Calculated properties

We ran PBEsol on tetragonal CdBa<sub>2</sub>Ca<sub>2</sub>Pd<sub>3</sub>O<sub>8</sub> (P4/mmm) and found that its density of states within about 0.4 eV of the Fermi level is 0.266 states/eV per atom.

We ran PBEsol on orthorhombic TaNb<sub>2</sub>C<sub>3</sub> (Immm) (under biaxial strain of +1.5% in the (001) plane) and found that its density of states within about 0.2 eV of the Fermi level is 0.354 states/eV per atom, its energy relative to the unstrained cell is 10.66 meV/atom and its mean in-plane stress, positive in tension is 9.757 GPa.

We ran PBEsol on orthorhombic SrZrO<sub>3</sub> (Cmcm) and found that its volume is 13.7 Å³ per atom. Experimentally, SrZrO3 (Pnma) has a volume of 13.79 Å³/atom (diffraction).

We ran PBE on VPtS4 (P2/m) (at 6 GPa) and found that its density of states within about 0.2 eV of the Fermi level is 0.425 states/eV per atom, its spin polarisation near the Fermi level is 70.53 % and its largest spin moment on one atom is 1.091 μB.

When stannite Cu<sub>2</sub>HgSnSe<sub>4</sub> (sheared by +4.5% between the [100] and [001] axes) is calculated with r2SCAN, the mean distance to the nearest neighbour is 2.469 Å, the shortest distance from Sn to its first shell of neighbours is 2.581 Å and the longest distance from Sn to its first shell of neighbours is 2.596 Å.

When L10 MnGa (P4/mmm) (pressurized to 3 GPa) is calculated with PBE, the volume is 13.2 Å³ per atom.

We ran r²SCAN+D4 on trigonal SrCdZnAs<sub>2</sub> (P3m1) (under biaxial strain of +1% in the (0001) plane) and found that its lowest optical phonon at the zone centre (negative if imaginary) is 62.88 cm⁻¹.

When orthorhombic CdMgSSe (Pmm2) is calculated with LDA, the hole mass (harmonic mean over directions) is 0.370 m_e.